Calculated properties

theta-aluminium oxide, +2.4% uniaxial strain along [100]
functional: PBEsol
average volume per atom: 10 Å³/atom
measured: unstrained Al2O3 (C2/m): volume = 9.37 Å³/atom (diffraction)

BaSr2Pb3Se6 (C2/m)
functional: r2SCAN0
average volume per atom: 31 Å³/atom

CsAuC$_{2}$ (P4/mmm)
functional: TM
average volume per atom: 29 Å³/atom

tetragonal TiWMo2Si8 (P4/mmm)
functional: PBEsol
average volume per atom: 13 Å³/atom

Mg2ZnO3 (I4/mmm), at 8 GPa
functional: rigid-ion Morse (force field)
average volume per atom: 9 Å³/atom

Ca$_{3}$AlN$_{3}$ (P4/mmm), +2% uniaxial strain along [001]
functional: PBEsol
average volume per atom: 16 Å³/atom

Cu3Te (Pm-3m)
functional: TM
average volume per atom: 14 Å³/atom

V$_{3}$Al (P4/mmm), -0.8% biaxial strain in the (100) plane
functional: PBEsol
average volume per atom: 13 Å³/atom

Ta$_{2}$As (P$\bar{6}$2m)
functional: optB88-vdW
average volume per atom: 17 Å³/atom

VPtAl (F$\bar{4}$3m)
functional: r2SCAN+SOC
average volume per atom: 17 Å³/atom

BiSbOS2 (P4/nmm)
functional: SevenNet-l3i5+D3(BJ) (machine-learned potential)
average volume per atom: 20 Å³/atom

NbV$_{2}$ (Fd$\bar{3}$m)
functional: r2SCAN+D3(BJ)-ATM
average volume per atom: 15 Å³/atom

Cu2Ga2SeTe3 (C2)
functional: PBEsol
average volume per atom: 25 Å³/atom

Mg$_{2}$CdSe$_{2}$Te (Cmc2$_{1}$), -2% uniaxial strain along [100]
functional: PET-OMat-S (machine-learned potential)
average volume per atom: 30 Å³/atom

GeTe (P3m1)
functional: r2SCAN+rVV10
average volume per atom: 31 Å³/atom
measured: GeTe (Fm-3m): volume = 26.81 Å³/atom (diffraction)

bismuth oxytelluride (I4/mmm), +2% uniaxial strain along [001]
functional: r2SCAN+D3(BJ)
average volume per atom: 20 Å³/atom